DFT results

Q: What does DFT-r2SCAN give for CeTiGe (space group I4/mmm) (remark: doubtful)?
A: The volume per atom is 22.9 Å³/atom.

Task: estimate the r²SCAN+D3(BJ) result for Cu2SnP2 (space group P-3m1).
Answer: volume per atom 16.4 Å³/atom

Q: What does DFT-PBEsol give for Sb5Se8 (space group F-43m)?
A: The volume per atom is 30.8 Å³/atom.

Q: What does DFT-HSE06 give for Sr3CaAu2P2 (space group Cm, No. 8)?
A: The volume per atom is 31.2 Å³/atom.

Task: estimate the DFT-PBEsol result for Co2Pd2Ni3 (space group Imm2, No. 44).
Answer: volume per atom 11.7 Å³/atom

Q: What does rVV10 give for Hf2VSnSe8 (space group P2/m, No. 10) (remark: not the ground state)?
A: The volume per atom is 25.0 Å³/atom.

In the lab, BiFeO3 (R3c) shows a volume of 12.36 Å³/atom (296 K, diffraction).
Task: estimate the r²SCAN+rVV10 result for β-BiFeO3 (space group Pnma, No. 62) (remark: not the ground state).
Answer: volume per atom 12.0 Å³/atom

Task: estimate the DFT-r2SCAN result for In4SbP3 (space group P-43m, No. 215).
Answer: volume per atom 27.9 Å³/atom

Task: estimate the MACE-MPA-0 (machine-learned potential) result for Mo4Rh8CoNi3 (space group Cm, No. 8).
Answer: volume per atom 13.6 Å³/atom

Experimentally, Ca2Nb2O7 (Pna21) has a volume of 12.72 Å³/atom (diffraction).
Q: What does DFT-PBEsol give for Ca2Nb2O7 (space group C2/m, No. 12)?
A: The volume per atom is 15.8 Å³/atom.

Task: estimate the MACE-MPA-0 (machine-learned potential) result for YWO4 (space group Cmmm, No. 65).
Answer: volume per atom 13.6 Å³/atom

Q: What does DFT-r2SCAN give for Ti2TaCo (space group P4/mmm)?
A: The volume per atom is 15.2 Å³/atom.

As measured, ErPd2In (Fm-3m) has a volume of 18.63 Å³/atom (diffraction).
Task: estimate the DFT-r2SCAN result for ErPd2In (space group Fm-3m, No. 225).
Answer: volume per atom 18.9 Å³/atom

Q: What does MACE-MPA-0 (machine-learned potential) give for Mn6Rh5Pd (space group Cmmm, No. 65)?
A: The volume per atom is 14.4 Å³/atom.

Q: What does PET-MAD-S 1.6 (machine-learned potential) give for PtAg3 (space group C2/m)?
A: The volume per atom is 16.7 Å³/atom.

Q: What does PET-OMat-S (machine-learned potential) give for K2CdSbH (space group P2_1/m, No. 11)?
A: The volume per atom is 29.9 Å³/atom.